First-principles data

YScIn₂N₄ (#10)
functional: PBE0
calculated Eg: 3.8 eV

Sb2STe2 (P21/m)
functional: PBE+SOC
calculated Eg: 0.2 eV

alpha-quartz germanium oxide (#154), (0001) facet, 9.5-Å-thick slab
functional: GGA-PBEsol
calculated Eg: 3.3 eV
observed: bulk GeO2 (hexagonal, quartz type, P3121): band gap 6.6 eV

ordered Hg₀.₂₅Zn₀.₇₅S (#8), (010) facet, 5.9-Å-thick slab
functional: HSE06@PBE
calculated Eg: 3.1 eV

Zn2SSe (R3m), (11-20) surface, 5.9 Å film
functional: HSE06@PBE
calculated Eg: 3.2 eV

lithium fluoride (#225), (001) facet, 10.0-Å-thick slab
functional: rSCAN
calculated Eg: 7.7 eV
observed: bulk LiF (NaCl structure, Fm-3m): band gap 13.6 eV

TiSnO₄ (#119), (100) facet, 5.8-Å-thick slab
functional: HSE03
calculated Eg: 3.4 eV

Na₂Li (#63)
functional: LDA
calculated Eg: 0.0 eV

palladium ditelluride (#205)
functional: HSE
calculated Eg: 0.0 eV
observed: PdTe2 (C6, P-3m1): band gap 0 eV (a metal, no gap)

chalcopyrite copper gallium selenide, (110) facet, 4.0-Å-thick slab
functional: HSE
calculated Eg: 2.8 eV
observed: bulk CuGaSe2 (chalcopyrite, I-42d): band gap 1.63 eV (298 K)

CdGeFe₄O₈ (#216)
functional: SCAN
calculated Eg: 0.0 eV

lanthanum yttrium oxide (#164), (11-20) facet, 5.6-Å-thick slab
functional: LDA
calculated Eg: 2.4 eV

δ-tungsten mononitride, (11-20) facet, 11.5-Å-thick slab
functional: r²SCAN
calculated Eg: 0.0 eV

InGa₂Al₃P₆ (#8)
functional: PBE+D3(BJ)
calculated Eg: 1.6 eV

lanthanum nickel borocarbide (#139), (100) facet, 7.6-Å-thick slab
functional: GGA-PBE
calculated Eg: 0.0 eV

sinoite (disilicon dinitride oxide)
functional: GLLB-SC
calculated Eg: 7.8 eV

lead sulphide, film, in (001) orientation,, thickness ≈ 12 Å, Sn substituted for the outermost Pb
functional: optB86b-vdW
calculated Eg: 1.0 eV

Cd4Te3S (P-43m)
functional: GLLB-SC
calculated Eg: 1.4 eV

MgZnSn₂O₆ (#26)
functional: HSE06@PBE
calculated Eg: 3.0 eV

BeZnSTe (#160), (11-20) facet, 5.9-Å-thick slab
functional: HSE06@PBE
calculated Eg: 2.2 eV

ordered Ge₀.₇₅Si₀.₂₅ (#160)
functional: HSE06@PBE
calculated Eg: 1.0 eV

LiAgF₄ (#14), (001) facet, 4.0-Å-thick slab
functional: r²SCAN
calculated Eg: 2.0 eV

GST-225 (#8)
functional: HSE06@PBE
remark: doubtful
calculated Eg: 0.4 eV
observed: Ge2Sb2Te5 (phase not stated): optical gap 0.5 eV (polycrystal, optical absorption)

cubic perovskite cesium tin triiodide
functional: LDA
calculated Eg: 0.4 eV

Hf₂TiC₃ (#71), (010) facet, 9.0-Å-thick slab
functional: WC
calculated Eg: 0.0 eV

Fe₃Ni₂ (#12)
functional: LDA
calculated Eg: 0.0 eV

strontium nitride iodide (#166)
functional: HSE
calculated Eg: 2.9 eV

WMoSe₂Te₂ (#31), two-dimensional structure, 2-layer stack
functional: GGA-PBE
calculated Eg: 0.0 eV

trigonal tellurium, (0001) facet, 17.9-Å-thick slab
functional: GGA-PBE
remark: doubtful: the gap is so narrow that the bands may be crossed or inverted
calculated Eg: 0.1 eV
observed: bulk Te (P3221): band gap 0.33 eV

W3SeS5, sheet
functional: GFN1-xTB (tight binding)
calculated Eg: 2.1 eV

B2 cesium chloride, (110) facet, 5.6-Å-thick slab
functional: RPBE
calculated Eg: 4.3 eV
observed: bulk CsCl (Pm-3m): band gap 8.2 eV

MoRuGe2 (P21), (100) surface, 14.7 Å film
functional: r²SCAN
calculated Eg: 0.0 eV